Calculated properties

Task: estimate the r2SCAN+U ΔSCF, scaled to measurement result for La4Al6O15 (C2/c).
Answer: estimated lowest 4f→5d absorption energy of Ce³⁺ 3.87 eV

Q: What does r2SCAN+U ΔSCF, scaled to measurement give for SrZrSi2O7 (P21/c)?
A: The estimated lowest 4f→5d absorption energy of Ce³⁺ is 4.18 eV.

Task: estimate the r2SCAN+U ΔSCF, scaled to measurement result for Ba2PbB6O12 (R-3).
Answer: estimated lowest 4f→5d absorption energy of Ce³⁺ 3.90 eV

Q: What does r2SCAN+U ΔSCF, scaled to measurement give for Ba4B11O20F (Cmc21)?
A: The estimated lowest 4f→5d absorption energy of Ce³⁺ is 4.04 eV.

Q: What does PBEsol ΔSCF, scaled to measurement give for Ba2SiSe4 (P21/m)?
A: The estimated lowest 4f→5d absorption energy of Ce³⁺ is 3.20 eV.

Q: What does r2SCAN+U ΔSCF, scaled to measurement give for SrMg2N2 (P-3m1)?
A: The estimated lowest 4f→5d absorption energy of Ce³⁺ is 1.92 eV.

Q: What does PBEsol ΔSCF, scaled to measurement give for Tl3GdI6 (C2)?
A: The estimated lowest 4f→5d absorption energy of Ce³⁺ is 3.41 eV.

Task: estimate the PBEsol ΔSCF, scaled to measurement result for Ba2(C3O3N3)(OCN) (P-1).
Answer: estimated lowest 4f→5d absorption energy of Ce³⁺ 3.93 eV

Q: What does r2SCAN+U ΔSCF, scaled to measurement give for elpasolite CLYC?
A: The estimated lowest 4f→5d absorption energy of Ce³⁺ is 3.60 eV.

Task: estimate the r2SCAN+U ΔSCF, scaled to measurement result for BaSrMgSi2O7 (P21).
Answer: estimated lowest 4f→5d absorption energy of Ce³⁺ 3.82 eV

Q: What does r2SCAN+U ΔSCF, scaled to measurement give for LuYO3 (P3m1)?
A: The estimated lowest 4f→5d absorption energy of Ce³⁺ is 2.90 eV.

Task: estimate the r2SCAN+U ΔSCF, scaled to measurement result for olivine-type CaMgGeO4.
Answer: estimated lowest 4f→5d absorption energy of Ce³⁺ 3.28 eV